DFT results

We ran PBEsol on tetragonal cadmium mercury selenide (Cd₂HgSe₃) (I4̄m2) and found that its VRH shear modulus G is 14.95 GPa, its Young's modulus (Voigt–Reuss–Hill average) is 40.93 GPa, its stiffness matrix element C11 is 77.47 GPa, its stiffness matrix element C12 is 32.77 GPa, its stiffness matrix element C13 is 46.37 GPa and its stiffness matrix element C33 is 62.81 GPa. We ran PET-OMAD-S (machine-learned potential) on tetragonal potassium sodium magnesium antimonide (K₃NaMg₄Sb₄) (I4mm) and found that its VRH shear modulus G is 13.99 GPa, its Young's modulus (Voigt–Reuss–Hill average) is 35.08 GPa, its largest normal-mode wavenumber at the simulation cell's Brillouin-zone center is 271.4 cm-1, its enthalpy of mixing ΔH_mix from the P4/nmm end members NaMgSb and KMgSb is 6.457 meV atom⁻¹, its Poisson's ratio (Voigt–Reuss–Hill average) is 0.253 and its aggregate compressional wave velocity V_P is 3.571 km s⁻¹. When wurtzite BP (biaxially strained by -1.2% in the (112̄0) plane) is calculated with PBEsol, the VRH shear modulus G is 167.9 GPa, the Young's modulus (Voigt–Reuss–Hill average) is 386.4 GPa, the strain-induced change in total energy is 4.894 meV atom⁻¹, the average in-plane normal stress (+ tensile, − compressive) is -5.712 GPa and the Poisson's ratio (Voigt–Reuss–Hill average) is 0.150. In experiments on unstrained BP (F-43m), the shear modulus is 136 GPa, the Young's modulus is 324 GPa and the Poisson's ratio is 0.19. We ran PET-OMAD-S (machine-learned potential) on A15 Ti₃Hg and found that its VRH shear modulus G is 73.16 GPa, its Young's modulus (Voigt–Reuss–Hill average) is 183.4 GPa, its stiffness matrix element C11 is 238.0 GPa, its stiffness matrix element C12 is 66.85 GPa, its stiffness matrix element C44 is 65.88 GPa and its Poisson's ratio (Voigt–Reuss–Hill average) is 0.253. When tetragonal B₃N₂P (I4̄m2) is calculated with PET-OMAD-S (machine-learned potential), the VRH shear modulus G is 233.6 GPa, the Young's modulus (Voigt–Reuss–Hill average) is 539.3 GPa, the stiffness matrix element C11 is 517.4 GPa, the stiffness matrix element C12 is 74.04 GPa, the stiffness matrix element C13 is 147.9 GPa and the stiffness matrix element C33 is 583.2 GPa. When rhombohedral rubidium lanthanum sulfide (RbLaS₂) (R3̄m) is calculated with PET-OMAD-S (machine-learned potential), the VRH shear modulus G is 18.04 GPa, the Young's modulus (Voigt–Reuss–Hill average) is 45.72 GPa, the stiffness matrix element C11 is 63.12 GPa, the stiffness matrix element C12 is 25.63 GPa, the stiffness matrix element C13 is 15.88 GPa and the stiffness matrix element C33 is 55.52 GPa. When FeSi-type CoSi is calculated with PET-OMAD-S (machine-learned potential), the VRH shear modulus G is 120.0 GPa, the Young's modulus (Voigt–Reuss–Hill average) is 305.8 GPa, the stiffness matrix element C11 is 380.2 GPa, the stiffness matrix element C12 is 148.8 GPa, the stiffness matrix element C44 is 122.8 GPa and the Poisson's ratio (Voigt–Reuss–Hill average) is 0.275. Measurements on CoSi (P213) find a C11 of 345.3 GPa (single crystal, 300 K), a C12 of 131.3 GPa (single crystal, 300 K) and a C44 of 115.9 GPa (single crystal, 300 K). We ran PET-OMAD-S (machine-learned potential) on face-centered cubic Pb and found that its VRH shear modulus G is 8.08 GPa, its Young's modulus (Voigt–Reuss–Hill average) is 22.66 GPa, its stiffness matrix element C11 is 44.45 GPa, its stiffness matrix element C12 is 36.13 GPa, its stiffness matrix element C44 is 12.57 GPa and its Poisson's ratio (Voigt–Reuss–Hill average) is 0.403. In the lab, it shows a shear modulus of 5.59 GPa (fcc), a Young's modulus of 16 GPa, a C11 of 49.5 GPa (at room temperature, on a single crystal), a C12 of 39.2 GPa (single crystal, 293 K, ultrasonic), a C44 of 14.4 GPa (single crystal, 293 K, ultrasonic) and a Poisson's ratio of 0.45 (approximate).